{"formula": "rock salt potassium hydride", "xc": "MS2", "cell parameter a [angstrom]": 5.652, "lab value": "a = 5.71 Å (powder, 300 K)"}